monoclinic Na2TlFeO4 (space group P2/m) / DFT-r2SCAN / calculated width of the largest electronic gap close to E_F: 1.190 eV / calculated occupied-unoccupied gap: 1.190 eV
cubic Ni2SiO4 (space group Fd-3m) / rev-vdW-DF2 / calculated width of the largest electronic gap close to E_F: 0.826 eV / calculated occupied-unoccupied gap: 0.826 eV
rhombohedral YSc4CuS8 (space group R3m), P dopant on a S site (next to 1 Cu and 3 Sc), 1 of 16 replaced / DFT-HSE06 / calculated width of the largest electronic gap close to E_F: 1.564 eV / calculated occupied-unoccupied gap: 0.000 eV
A-site-ordered perovskite YMn3Al4O12 / DFT-HSE06 (remark: not the ground state) / calculated width of the largest electronic gap close to E_F: 4.249 eV / calculated occupied-unoccupied gap: 4.249 eV / largest local magnetic moment (spin contribution): 3.829 Bohr magnetons
monoclinic Mg2Sn2P3As (space group C2) / DFT (LDA) / calculated width of the largest electronic gap close to E_F: 0.971 eV / calculated occupied-unoccupied gap: 0.971 eV
PNO (space group Cc) / DFT (LDA) / calculated width of the largest electronic gap close to E_F: 4.994 eV / calculated occupied-unoccupied gap: 4.994 eV
MgZnO2 (space group C222), In substituting for Zn (site 2 of 2), 1 in 12 / DFT-HSE06 / calculated width of the largest electronic gap close to E_F: 3.254 eV / calculated occupied-unoccupied gap: 0.000 eV [measured: MgZnO2 (alloy, P63mc): band gap 4.5 eV (film)]
triclinic MgCd2Hg4Te7 (space group P1) / DFT-HSE06 / calculated width of the largest electronic gap close to E_F: 0.733 eV / calculated occupied-unoccupied gap: 0.733 eV
trigonal PbPoMnO6 (space group P312), neutral Pb self-interstitial, periodic cell with 27 atoms / DFT-PBEsol (remark: doubtful: the cell isn't fully relaxed) / calculated width of the largest electronic gap close to E_F: 0.215 eV / calculated occupied-unoccupied gap: 0.076 eV
orthorhombic BaSn2F5I (space group Pmma), Cl dopant on a F site (site 3 of 3), 1 of 20 replaced / DD-r2SCANH / calculated width of the largest electronic gap close to E_F: 4.188 eV / calculated occupied-unoccupied gap: 4.188 eV
monoclinic CdC2O4 (space group P21/c), Si dopant on a C site, 25% Si substitution / TPSSh / calculated width of the largest electronic gap close to E_F: 3.593 eV / calculated occupied-unoccupied gap: 3.593 eV
monoclinic SrTi2O5 (space group C2), neutral Ti-site vacancy (site 1 of 3), periodic cell with 48 atoms / r2SCAN+D3(BJ) / calculated width of the largest electronic gap close to E_F: 1.506 eV / calculated occupied-unoccupied gap: 1.506 eV
y-Y2Si2O7, Cr dopant on a Si site (site 2 of 2), 1 of 8 replaced / DFT-HSE06 / calculated width of the largest electronic gap close to E_F: 4.223 eV / calculated occupied-unoccupied gap: 4.223 eV / net μ_spin per cell: 2 Bohr magnetons
rhombohedral Sc2In2GaN5 (space group R-3m), neutral In-site vacancy, periodic cell with 30 atoms / N12-SX (remark: doubtful: the moment doesn't fit the electron count, so bands are partly filled on this k-mesh) / calculated width of the largest electronic gap close to E_F: 2.139 eV / calculated occupied-unoccupied gap: 0.000 eV / net μ_spin per cell: 1.444 Bohr magnetons / largest local magnetic moment (spin contribution): 0.517 Bohr magnetons
monoclinic NaTlS3 (space group Cm) / DFT (LDA) / calculated width of the largest electronic gap close to E_F: 0.947 eV / calculated occupied-unoccupied gap: 0.947 eV
rhombohedral Cd6S5Se (space group R3), neutral Se-on-S antisite (site 1 of 3), periodic cell with 24 atoms / DFT-HSE06 / calculated width of the largest electronic gap close to E_F: 2.012 eV / calculated occupied-unoccupied gap: 2.012 eV
orthorhombic ZrW2O8 (space group Pmn21), Cl dopant on an O site (site 4 of 6), 1 of 32 replaced / HISS / calculated width of the largest electronic gap close to E_F: 3.005 eV / calculated occupied-unoccupied gap: 2.220 eV / net μ_spin per cell: 1 Bohr magnetons / largest local magnetic moment (spin contribution): 0.426 Bohr magnetons [measured: undoped ZrW2O8 (P213): band gap 4.0 eV]
In2GaAl3N6 (space group R3) / DFT-r2SCAN / calculated width of the largest electronic gap close to E_F: 1.966 eV / calculated occupied-unoccupied gap: 1.966 eV
Ba2TiSnO6 (space group Amm2), neutral Cu interstitial, 30-atom cell / DFT-HSE06 (remark: doubtful) / calculated width of the largest electronic gap close to E_F: 2.018 eV / net μ_spin per cell: 0.250 Bohr magnetons / largest local magnetic moment (spin contribution): 0.222 Bohr magnetons
monoclinic MgSnFeF6 (space group C2), neutral F-site vacancy (site 1 of 3), periodic cell with 27 atoms / HSE03 (remark: doubtful) / calculated width of the largest electronic gap close to E_F: 1.764 eV
LaCoN3 (space group C2/m), neutral F interstitial, 30-atom cell / DFT-HSE06 (remark: doubtful: the cells may be in different spin or electronic states, so their differences needn't come from the stated change) / calculated width of the largest electronic gap close to E_F: 0.579 eV
triclinic Pb2Cd5Te7 (space group P1), neutral Cd-site vacancy (site 1 of 5), periodic cell with 28 atoms / DFT-HSE06 / calculated width of the largest electronic gap close to E_F: 0.810 eV / calculated occupied-unoccupied gap: 0.473 eV
monoclinic CdZn4SeTe4 (space group Cm), neutral Te-site vacancy (site 2 of 4), periodic cell with 30 atoms / DFT-r2SCAN / calculated width of the largest electronic gap close to E_F: 1.301 eV / calculated occupied-unoccupied gap: 1.301 eV
monoclinic InAl5As6 (space group C2), Ga dopant on an In site, 1 of 4 replaced / DFT-HSE06 / calculated width of the largest electronic gap close to E_F: 2.107 eV / calculated occupied-unoccupied gap: 2.107 eV
tetragonal PbTiO3 (space group P4mm), Ge dopant on a Pb site, 1 of 8 replaced / DFT-HSE06 / calculated width of the largest electronic gap close to E_F: 2.808 eV / calculated occupied-unoccupied gap: 2.808 eV
gamma-GaSe (space group R3m), Mg dopant on a Se site (site 1 of 2), 1 of 14 replaced / HSE06+D3(BJ) / calculated width of the largest electronic gap close to E_F: 0.736 eV / calculated occupied-unoccupied gap: 0.000 eV [measured: undoped GaSe (R3m): band gap 2.01 eV (295 K, photoluminescence peak)]
orthorhombic KSrBrI2 (space group Cmcm), S dopant on a Br site, 16.7% S substitution / HISS (remark: doubtful: the step to a band edge, which was taken from another method's bands, may not hold here) / calculated width of the largest electronic gap close to E_F: 2.494 eV
monoclinic ScInZnSe3 (space group P21/m), neutral Se-site vacancy (next to 1 Sc and 3 Zn), periodic cell with 24 atoms / DD-RSH-CAM / calculated width of the largest electronic gap close to E_F: 1.937 eV / calculated occupied-unoccupied gap: 1.937 eV
hexagonal W2MoS4Se2 (space group P-6m2) / BEEF-vdW / calculated width of the largest electronic gap close to E_F: 1.042 eV / calculated occupied-unoccupied gap: 1.042 eV
beta-cristobalite SiO2 (space group I-42d), Cr dopant on a Si site, 1 of 16 replaced / r2SCANh / calculated width of the largest electronic gap close to E_F: 3.546 eV / calculated occupied-unoccupied gap: 3.546 eV / net μ_spin per cell: 2 Bohr magnetons / largest local magnetic moment (spin contribution): 1.826 Bohr magnetons [measured: undoped SiO2 (phase not stated): band gap 9.0 eV (300 K)]
orthorhombic Tl2PdClBr3 (space group Amm2), neutral Tl-site vacancy, periodic cell with 28 atoms / DFT-HSE06 / calculated width of the largest electronic gap close to E_F: 1.809 eV / calculated occupied-unoccupied gap: 0.000 eV
trigonal GeSb4STe6 (space group P-3m1), Ti dopant on a Sb site (next to 6 Te), 1 of 16 replaced / DFT-HSE06 (remark: doubtful) / calculated width of the largest electronic gap close to E_F: 0.451 eV / calculated occupied-unoccupied gap: 0.451 eV